Calculated properties

According to DFT (r2SCAN), orthorhombic TaGd3O7 [#63] has a formation energy of -3.62 eV per atom.
At the hybrid DFT (HSE06) level, Cu3AsS4 [I-42m] shows a volume of 18.5 Å³ per atom. Experimentally, Cu3AsS4 (Pmn21) has a volume of 18.27 Å³/atom (diffraction).
According to DFT (r2SCAN), the H interstitial in tetragonal Zr4SiTe2 [#140] has a change of the cell's net moment with one H atom added of 0.00 μB.
According to DFT (r2SCAN), ZrBeB [P-6m2] has a formation energy of -0.63 eV per atom.
According to DFT (r2SCAN), rhombohedral Pd8Ca3Na [#160] has a computed band gap of 0.00 eV.
At the RPA, on RPBE's structures level, the (110) surface of B2 PdAl [Pm-3m] shows an adsorption energy of CO in the RPA of -0.09 eV.
According to hybrid DFT (HSE06), orthorhombic Mo3Sc2O12 has a computed least direct gap of 5.30 eV, a computed band gap with spin-orbit coupling of 5.22 eV, a density of 3.03 g/cm³ and an energy above competing phases of -120 meV/atom.
According to hybrid DFT (HSE06), inverse spinel SnZn2O4 [#74] has a computed band gap of 2.86 eV.
According to DFT (r2SCAN), a (11-21) slab of hexagonal Ti2P [#189] (remark: on the second side of (11−21), with the saddle 1.29 eV below the gas) has a barrier to splitting gaseous H2O in r2SCAN of 0.00 eV.
At the an optimally tuned hybrid (PBE-based, with a spin-orbit correction) level, bismuthinite (Bi2S3) shows a computed excess of the least direct gap over the band gap, by the optimally tuned hybrid of 0.04 eV.
According to r2SCAN+rVV10, monoclinic VBiSb14Te24 [#8] has a formation energy of -0.16 eV per atom.
At the DFT (r2SCAN) level, cubic OsInBa2O6 [#225] shows a shear modulus of 87 GPa and a Young's modulus of 220 GPa.
At the DFT (r2SCAN) level, the Si interstitial in hexagonal Al6Ga2Co [#189] shows a volume that one added Si atom takes up of 23.4 Å³ and a change of the cell's net moment with one Si atom added of 0.00 μB.
According to DFT (PBEsol), tetragonal Fe2LaSi2 [#139] has a mean energy of a set of vacancies of 2.59 eV.
At the DFT (r2SCAN) level, a (1 0 -1) slab of monoclinic V8TiHf3 [#8] shows a surface energy of 2.20 J/m².
According to HSE06, as a correction to r2SCAN+rVV10, the (110) surface of ZnGeAsP [I212121] (remark: about 0.4 eV less on a face of like energy) has an ionisation energy by HSE06 of 5.43 eV and an electron affinity by HSE06 of 3.76 eV.
According to hybrid DFT (HSE06), chalcopyrite InLiSe2 [#122] has a formation energy of -1.01 eV per atom.
According to DD-RSH-CAM with spin-orbit coupling, CuPt-ordered Ga2AsP has a computed band gap of 1.82 eV. In the lab, GaP0.5As0.5 (alloy, F-43m) shows a band gap of 2.05 eV.
At the r2SCAN+D4 level, the (011) surface of YAlC [Cmcm] shows a work function of 3.16 eV.
According to DFT (r2SCAN), a (-1 1 2) slab of triclinic TiGe4O10 [#2] has a surface energy of 1.11 J/m².
At the DFT (r2SCAN) level, orthorhombic SrRb2Br4 [#64] shows a net magnetic moment of 0.00 μB per atom.
According to DFT (r2SCAN), orthorhombic Ni5Ta [#65] has a bulk modulus of 234 GPa.
According to PBE0, Sr2NiMoO6 [I4/m] has a net magnetic moment of 0.00 μB per atom.
At the RPA on RPBE's orbitals, for r2SCAN's lowest face level, ilmenite-type TiZnO3 shows a surface energy by the RPA of 0.67 J/m².
According to DFT (PBEsol), a (0 3 1) slab of orthorhombic Ga5Pd2Sc5 [#71] has a surface energy of 1.44 J/m².
At the DFT (r2SCAN) level, orthorhombic ZrAl2O5 [#63] shows a shear modulus of 78 GPa and a Young's modulus of 203 GPa.
At the DFT (r2SCAN) level, La18Mn8AlSb36 [C2] shows a formation energy of -0.92 eV per atom.
At the DFT (PBEsol) level, monoclinic Sr3MgZr4As8O32 [#8] shows a density of 4.20 g/cm³ and an energy above competing phases of 77 meV/atom.
At the r2SCAN+rVV10 level, orthorhombic HfBa2O4 [#55] shows a net magnetic moment of 0.00 μB per atom.
According to DFT (PBEsol), the (150) surface of Hf2CuSi4 [Cmcm] has a work function of 4.60 eV.
At the DFT (r2SCAN) level, orthorhombic AgY2S [#63] shows a density of 5.72 g/cm³, an energy above competing phases of 4 meV/atom, a cohesive energy of 4.81 eV/atom and a states at Fermi level of 0.49 per eV per atom.
At the DFT (r2SCAN) level, Ti2AsS [P-6m2] shows a formation energy of -1.28 eV per atom.